Calculated properties

Ga2STe2 [Cm] by r2SCAN meta-GGA -> volume 29 Å³/atom
Ga2NbSb2Zr [P4mm] by r2SCAN+SOC -> volume 20 Å³/atom
silver fluoride [P63/mmc], ε_biax = -2.4% in the (0001) plane by LAK -> volume 15 Å³/atom; vs observed: unstrained AgF (Fm-3m): volume = 14.89 Å³/atom (diffraction)
K2TeCl4 [I4/mmm] by DFT (PBEsol) -> volume 31 Å³/atom
Hf2Se2TaTe4 [P3m1] by rVV10 -> volume 28 Å³/atom
Ca2N2Se [C2/c] by PET-MAD-S 1.6 (machine-learned potential) -> volume 19 Å³/atom
CoB2 [P63/mmc] by PET-MAD-S 1.6 (machine-learned potential) -> volume 8 Å³/atom
BaTlO6I [P312] by SevenNet-0+D3(BJ) (machine-learned potential) -> volume 17 Å³/atom
LiNiSi2Y [I-4m2] by optB86b-vdW -> volume 16 Å³/atom
KLiSnS2 [C2/m], at 3 GPa by r2SCAN meta-GGA -> volume 23 Å³/atom
Si3Sn [C2/m] by HSE06 hybrid DFT -> volume 23 Å³/atom
AlF6Y [Fm-3m] by PET-MAD-S 1.6 (machine-learned potential) -> volume 16 Å³/atom
Mo6PtAg [Pm-3] by BEEF-vdW -> volume 16 Å³/atom
Ge4Se4SnTe [R3m], ε_biax = +0.75% in the (0001) plane by HSE06 hybrid DFT -> volume 25 Å³/atom
Rb4HICl2 [Cmmm] by DFT (PBEsol) -> volume 36 Å³/atom
S3SnTaTe [P3m1] by rVV10 -> volume 24 Å³/atom